Calculations on an ultrathin sheet of plumbous oxide with DFT-PBE yield a calculated electronic band gap of 2.44 eV.

With DFT-HSE06, we obtain for an ultrathin sheet of Ge2 O3 Zn1 a calculated electronic band gap of 3.05 eV.

Calculations on tetragonal Ag1 Al1 Co1 in I4mm, No. 107 ((001) biaxial strain, ε = +4.5%) with revPBE yield a calculated electronic band gap of 0.00 eV.

Calculations on FeHI in P63/mmc with DFT-PBEsol (remark: not the ground state) yield a calculated electronic band gap of 0.00 eV.

Calculations on tetragonal copper zinc tin sulphide in I-42m, No. 121 (uniaxially strained by +1.6% along [001]) with LAK yield a calculated electronic band gap of 0.62 eV.

Calculations on NdAlO3 in R-3c with HSEsol yield a calculated electronic band gap of 5.00 eV.

Calculations on Nb<sub>2</sub>CIn MAX phase with DFT-PBEsol yield a calculated electronic band gap of 0.00 eV. When it is measured, the band gap is 0 eV (a metal, no gap).

With DFT (LDA), we obtain for trigonal Ni1 Pt1 in P-3m1, No. 164 a calculated electronic band gap of 0.00 eV. Measurements on Pt0.5Ni0.5 (alloy, disordered fcc, Fm-3m) find a band gap of 0 eV (a metal, no gap).

Calculations on orthorhombic Ge1 O8 Zr3 in Pmmm, No. 47 with WC yield a calculated electronic band gap of 1.32 eV.

With GW (G0W0 from LDA), we obtain for orthorhombic ordered Hf<sub>0.5</sub>Ti<sub>0.5</sub>O<sub>2</sub> in Cmmm, No. 65 a calculated electronic band gap of 3.82 eV. As measured, Hf0.5Ti0.5O2 (orthorhombic, Pbcn) has an optical gap of 3.42 eV (film, annealed, indirect allowed transition, XPS Hf:Ti 0.38:0.62, optical absorption).

Calculations on w-aluminium nitride with DFT-HSE06 yield a calculated electronic band gap of 5.36 eV. Experiment gives it a band gap of 6.23 eV (300 K).

With HSEsol, we obtain for YHF2 in P4/mmm a calculated electronic band gap of 5.43 eV.

With GW (G0W0 from PBE), we obtain for trigonal Ge1 Si5 in P3m1, No. 156 a calculated electronic band gap of 1.06 eV.

Calculations on trigonal Mo2 Re1 S8 Zr1 in P3m1, No. 156 with DFT-r2SCAN yield a calculated electronic band gap of 0.00 eV.

With SCAN, we obtain for orthorhombic Al1 Cu1 Ti2 in Cmmm, No. 65 a calculated electronic band gap of 0.00 eV.

With DFT-PBEsol, we obtain for rhombohedral Mg3 O8 Sn2 Zn1 in R-3m, No. 166 a calculated electronic band gap of 1.21 eV.

With SCAN, we obtain for rhombohedral magnesium silicon arsenide in R-3m, No. 166 a calculated electronic band gap of 0.00 eV. Experimentally, MgSiAs2 (I-42d) has a band gap of 1.83 eV.

With DFT-r2SCAN, we obtain for cubic Li1 O6 Rb1 Ta2 in Fm-3m, No. 225 (at 2.5 gigapascals) a calculated electronic band gap of 2.69 eV.

Calculations on Mo2S3Se in P3m1 (+2.4% uniaxial strain along [11-20]) with GW (G0W0 from PBE) yield a calculated electronic band gap of 1.07 eV. Experimentally, Mo2S3Se (alloy, P63/mmc) has an optical gap of 1.79 eV (1 layer, photoluminescence).

Calculations on Y4InN5 in R-3m with PBEsol0 yield a calculated electronic band gap of 2.26 eV.

With HSE06@PBE, we obtain for monoclinic Al2 As1 Ga2 P3 in Pm, No. 6 (uniaxially strained by +1.6% along [100]) a calculated electronic band gap of 1.84 eV.

Calculations on rhombohedral ordered Sn<sub>0.25</sub>Ge<sub>0.75</sub>O<sub>2</sub> in R-3, No. 148 with DFT-PBEsol yield a calculated electronic band gap of 1.18 eV.

Calculations on Pb2BiTaO6 in Amm2 (+0.8% biaxial strain in the (001) plane) with HSE06@PBE yield a calculated electronic band gap of 2.73 eV.

With DFT-HSE06, we obtain for tetragonal O4 Ti1 V1 in I-4m2, No. 119 (I-4m2 starting geometry) a calculated electronic band gap of 0.00 eV.